First-principles data

OFR2 run on Cu3AsS4 (Fmm2) finished: calculated energy band gap = 0.00 eV [lab value: Cu3AsS4 (Pmn21): band gap = 1.24 eV]
HISS run on Pd3Co2AgIn2 (R3m) finished: DOS within ~0.2 eV of EF = 0.272 states/eV per atom, degree of spin polarisation around EF = -14.17 %, largest atomic spin magnetic moment = 2.651 μ_B
DFT-HSE06 run on Ca2CrO4 (I4/mmm), no spin finished: calculated energy band gap = 0.00 eV
GFN1-xTB (tight binding) run on W2Se (C2/m) finished: DOS within ~0.4 eV of EF = 0.548 states/eV per atom
rVV10 run on C20H12As4S4 (C2/c) finished: volume per atom = 13.5 Å3/atom
DFT-PBEsol run on MgO4 (P2/m) (remark: doubtful: a missing or small moment may come from starting with too little spin, or none) finished: formation energy per atom = -0.81 eV atom⁻¹
DFT-PBEsol run on CrHfF6 (I4/mmm), at 3 GPa finished: unit cell dimension a = 5.581 angstrom, lattice constant c = 8.375 angstrom, density = 4.385 g/cm^3, average nearest-neighbor distance ⟨dNN⟩ = 1.960 angstrom, minimum distance from Cr to its nearest neighbors = 1.960 angstrom, distance from Cr to its farthest first-shell neighbor = 1.960 angstrom
LAK run on Al2B6N5P3 (P3m1), -2% uniaxial strain along [1-100] finished: calculated Eg (direct) = 1.273 eV
CAM-B3LYP run on ordered Cs0.4Na0.2Li0.4Br (P1), P1 order finished: calculated energy band gap = 8.51 eV
TM run on RbCuCaS2 (Cmme) finished: volume per atom = 27.6 Å3/atom
WC run on BaAg2SiS3Se (Cmm2) finished: volume per atom = 22.9 Å3/atom
r2SCAN+rVV10 run on Zr4MoN5 (R-3m) finished: DOS within ~0.2 eV of EF = 0.450 states/eV per atom